{"compound": "BaPbZr2O6", "space_group": "I4mm", "method": "MACE-MPA-0 (machine-learned potential)", "remark": "without LO-TO splitting", "highest phonon wavenumber at q = 0 (without LO–TO splitting) [cm^-1]": 757}
{"compound": "ordered Ge0.75Si0.25", "space_group": "P63mc", "method": "PET-MAD-S 1.6 (machine-learned potential)", "remark": "without LO-TO splitting", "highest phonon wavenumber at q = 0 (without LO–TO splitting) [cm^-1]": 392}
{"compound": "trigonal tellurium", "space_group": "P3121", "system": "+1.2% uniaxial strain along [1-100]", "method": "PBE", "remark": "without LO-TO splitting", "highest phonon wavenumber at q = 0 (without LO–TO splitting) [cm^-1]": 131, "observed": "unstrained Te (P3121): highest zone-centre phonon 141.2 cm⁻¹ (powder, Raman)"}
{"compound": "MgInAlO4", "space_group": "R3m", "method": "SevenNet-0 (machine-learned potential)", "remark": "without LO-TO splitting", "highest phonon wavenumber at q = 0 (without LO–TO splitting) [cm^-1]": 669}
{"compound": "Al3AsSb2", "space_group": "Imm2", "system": "on the lattice of Ga3AsSb2", "method": "PET-OMAD-S (machine-learned potential)", "remark": "without LO-TO splitting", "highest phonon wavenumber at q = 0 (without LO–TO splitting) [cm^-1]": 346}
{"compound": "2H-gold", "system": "+3.6% shear strain between [1-100] and [0001]", "method": "EAM (force field)", "remark": "without LO-TO splitting", "highest phonon wavenumber at q = 0 (without LO–TO splitting) [cm^-1]": 114}
{"compound": "ordered Ga0.5Al0.5As0.5Sb0.5", "space_group": "P3m1", "system": "+1.6% uniaxial strain along [0001]", "method": "PBE", "remark": "without LO-TO splitting", "highest phonon wavenumber at q = 0 (without LO–TO splitting) [cm^-1]": 309}
{"compound": "lithium bromide (LiBr)", "space_group": "Fm-3m", "system": "on the lattice of LiCl", "method": "PBE", "remark": "without LO-TO splitting", "highest phonon wavenumber at q = 0 (without LO–TO splitting) [cm^-1]": 268, "observed": "LiBr (NaCl structure, Fm-3m): zone-centre TO phonon 179 cm⁻¹ (film, 200 K, infrared transmission)"}
{"compound": "Cs2NaBr3", "space_group": "P-3m1", "method": "PET-MAD-S 1.6 (machine-learned potential)", "remark": "without LO-TO splitting", "highest phonon wavenumber at q = 0 (without LO–TO splitting) [cm^-1]": 157}
{"compound": "ZnCu3O4", "space_group": "I4mm", "method": "PBE+D3(BJ)", "remark": "without LO-TO splitting", "highest phonon wavenumber at q = 0 (without LO–TO splitting) [cm^-1]": 570}
{"compound": "ordered LiIn0.5Al0.5Te2", "space_group": "I-4", "method": "PET-MAD-S 1.6 (machine-learned potential)", "remark": "without LO-TO splitting", "highest phonon wavenumber at q = 0 (without LO–TO splitting) [cm^-1]": 325}
{"compound": "CsBe2BO3F2", "space_group": "R32", "method": "r2SCAN", "remark": "without LO-TO splitting", "highest phonon wavenumber at q = 0 (without LO–TO splitting) [cm^-1]": 1298}
{"compound": "L12 AgAu3", "method": "PET-OMat-S (machine-learned potential)", "remark": "without LO-TO splitting", "highest phonon wavenumber at q = 0 (without LO–TO splitting) [cm^-1]": 143}
{"compound": "MoNbS4", "space_group": "P-6m2", "system": "+2.4% biaxial strain in the (0001) plane, other dimensions held", "method": "PBE+D3(BJ)", "remark": "without LO-TO splitting", "highest phonon wavenumber at q = 0 (without LO–TO splitting) [cm^-1]": 429}
{"compound": "tungstic oxide (WO3)", "space_group": "P4/nmm", "method": "PBEsol", "remark": "without LO-TO splitting", "highest phonon wavenumber at q = 0 (without LO–TO splitting) [cm^-1]": 1035}
{"compound": "Ca2TiMnO6", "space_group": "P4/mmm", "method": "PET-OMat-S (machine-learned potential)", "remark": "not the ground state; without LO-TO splitting", "highest phonon wavenumber at q = 0 (without LO–TO splitting) [cm^-1]": 722}
{"compound": "Sr2ZrRuO6", "space_group": "Pmna", "method": "SevenNet-l3i5 (machine-learned potential)", "remark": "without LO-TO splitting", "highest phonon wavenumber at q = 0 (without LO–TO splitting) [cm^-1]": 824}
{"compound": "LaSb3O9", "space_group": "C2221", "method": "SevenNet-l3i5 (machine-learned potential)", "remark": "without LO-TO splitting", "highest phonon wavenumber at q = 0 (without LO–TO splitting) [cm^-1]": 804, "observed": "LaSb3O9 (Cmcm): highest zone-centre phonon 860 cm⁻¹ (powder, FTIR absorption)"}
{"compound": "TiW", "space_group": "Cmme", "method": "PBE", "remark": "without LO-TO splitting", "highest phonon wavenumber at q = 0 (without LO–TO splitting) [cm^-1]": 207}
{"compound": "layered hexagonal AlN", "space_group": "P63/mmc", "system": "started as P63/mmc", "method": "PBEsol", "remark": "without LO-TO splitting", "highest phonon wavenumber at q = 0 (without LO–TO splitting) [cm^-1]": 688, "observed": "AlN (F-43m): highest zone-centre phonon 646 cm⁻¹ (film, infrared spectroscopic ellipsometry)"}
{"compound": "boron nitride (BN)", "space_group": "P-6m2", "system": "+1% biaxial strain in the (0001) plane", "method": "rev-vdW-DF2", "remark": "without LO-TO splitting", "highest phonon wavenumber at q = 0 (without LO–TO splitting) [cm^-1]": 1295, "observed": "unstrained BN (hexagonal, AA' stacking, P63/mmc): highest zone-centre phonon 1366 cm⁻¹ (Raman spectroscopy)"}
{"compound": "ordered In0.25Ga0.25Al0.5P", "space_group": "P3m1", "method": "PBEsol", "remark": "without LO-TO splitting", "highest phonon wavenumber at q = 0 (without LO–TO splitting) [cm^-1]": 440}
{"compound": "In3P2As", "space_group": "I-4m2", "method": "PBE", "remark": "without LO-TO splitting", "highest phonon wavenumber at q = 0 (without LO–TO splitting) [cm^-1]": 304}
{"compound": "Ru3Co2Ni", "space_group": "P4/mmm", "method": "PBE", "remark": "without LO-TO splitting", "highest phonon wavenumber at q = 0 (without LO–TO splitting) [cm^-1]": 221}
{"compound": "NbRuCo2", "space_group": "P4/mmm", "method": "PET-OMat-S (machine-learned potential)", "remark": "without LO-TO splitting", "highest phonon wavenumber at q = 0 (without LO–TO splitting) [cm^-1]": 230}
{"compound": "BiVO2Se2", "space_group": "Cmmm", "method": "MACE-MPA-0 (machine-learned potential)", "remark": "without LO-TO splitting", "highest phonon wavenumber at q = 0 (without LO–TO splitting) [cm^-1]": 604}
{"compound": "IrCo2Ni", "space_group": "P3m1", "method": "PET-OMat-S (machine-learned potential)", "remark": "without LO-TO splitting", "highest phonon wavenumber at q = 0 (without LO–TO splitting) [cm^-1]": 285}
{"compound": "ordered Ge0.5Si0.5O2", "space_group": "Cmmm", "method": "PBE", "remark": "without LO-TO splitting", "highest phonon wavenumber at q = 0 (without LO–TO splitting) [cm^-1]": 846}
{"compound": "HfCoSi", "space_group": "F-43m", "method": "PBE", "remark": "without LO-TO splitting", "highest phonon wavenumber at q = 0 (without LO–TO splitting) [cm^-1]": 255}
{"compound": "K2HF", "space_group": "P4/mmm", "method": "r2SCAN", "remark": "without LO-TO splitting", "highest phonon wavenumber at q = 0 (without LO–TO splitting) [cm^-1]": 672}
{"compound": "trilithium arsenide (Li3As)", "space_group": "I4/mmm", "system": "on the lattice of Li3Sb", "method": "PBEsol", "remark": "without LO-TO splitting", "highest phonon wavenumber at q = 0 (without LO–TO splitting) [cm^-1]": 309}
{"compound": "ZnHgBr4", "system": "sheet, +3.6% biaxial strain in its plane", "method": "PBE", "remark": "without LO-TO splitting", "highest phonon wavenumber at q = 0 (without LO–TO splitting) [cm^-1]": 139}